WC predicts that Au₃NbSe₃Te (#160) has a computed electronic band gap of 0.5 eV.
DFT-PBEsol gives SbSe₅ (#10) a computed electronic band gap of 0.0 eV.
DFT-PBEsol gives Li₂TiF₆ (#162) (shear strain of +2.25% between the [0001] and [11̄00] directions) a computed electronic band gap of 4.7 eV.
DFT-r2SCAN gives BaSe₂S (#9) (remark: doubtful: it relaxed to a cell whose proportions differ from the given one's by over 8%) a computed electronic band gap of 1.9 eV.
DFT-HSE06 gives InAl₃N₃As (#160) ((0001) biaxial strain, ε = -0.75%) a computed electronic band gap of 0.0 eV.
Experiment gives unstrained Cu2CdGeSe4 (tetragonal stannite, I-42m) a band gap of 1.2 eV (single crystal, 300 K, optical absorption). DFT-HSE06 predicts that stannite Cu₂CdGeSe₄ (-0.8% strain applied along the [100] axis) has a computed electronic band gap of 0.9 eV.
As measured, unstrained TiO2 (anatase, I41/amd) has a band gap of 3.2 eV. DFT-HSE06 predicts that TiO₂ (#29) (lattice fixed to that of HfO₂) has a computed electronic band gap of 3.5 eV.
DFT-r2SCAN gives RbRaF6 (Pm-3) (-2% uniaxial strain along [001]) a computed electronic band gap of 0.0 eV.
DFT-HSE06 gives Ti₂In (#63) ((001) biaxial strain, ε = -2.25%) a computed electronic band gap of 0.0 eV.
DFT-PBEsol gives Ta₃CN₂ (#8) a computed electronic band gap of 0.0 eV.
DD-r²SCANH gives Cu2InBS4 (I-4) a computed electronic band gap of 2.5 eV.
DFT-PBEsol gives Y₂MoNbSi₂ (#115) a computed electronic band gap of 0.0 eV.
DFT-r2SCAN gives Ba₃Ti₂O₇ (#42) (-0.75% strain applied along the [010] axis) a computed electronic band gap of 2.8 eV.
vdW-DF3-opt1 gives Sc₂FeCuCo₄C₂ (#139) (pressure: 8 GPa) a computed electronic band gap of 0.0 eV.
DFT-HSE06 predicts that In₇As₃Sb₄ (#160) has a computed electronic band gap of 0.0 eV.
r²SCANh+SOC predicts that Al2Te5 (Cmc21) (+2% biaxial strain in the (001) plane, other dimensions held) has a computed electronic band gap of 1.6 eV.
WC gives K2NaLiTe2 (P-4m2) a computed electronic band gap of 2.2 eV.
Experimentally, InP (F-43m) has a band gap of 1.35 eV (300 K). rVV10 predicts that InP (#129) has a computed electronic band gap of 0.0 eV.
In experiments on SiO2 (quartz, P3121), the band gap is 9.0 eV (approximate). DD-RSH-CAM gives SiO2 (Cc) a computed electronic band gap of 11.1 eV.
DFT (LDA) gives ZrSn₂S₅Se (#8) (remark: doubtful: the gap is so narrow that the bands may be crossed or inverted) a computed electronic band gap of 0.1 eV.
DFT-HSE06 gives ordered Zr₃In₀.₅Al₀.₅ (#200) a computed electronic band gap of 0.0 eV.
AM05 gives CoAu₂CuSn₂ (#71) (remark: not the ground state) a computed electronic band gap of 0.0 eV.
When unstrained Mn3Pt (cubic L1_2, Pm-3m) is measured, the band gap is 0 eV (metallic, no gap). DFT-HSE06 gives L12 Mn₃Pt (+1.2% strain applied along the [110] axis) a computed electronic band gap of 0.0 eV.
HSE06+D3(BJ) gives C2HgN2S2 (P21/c) a computed electronic band gap of 3.6 eV.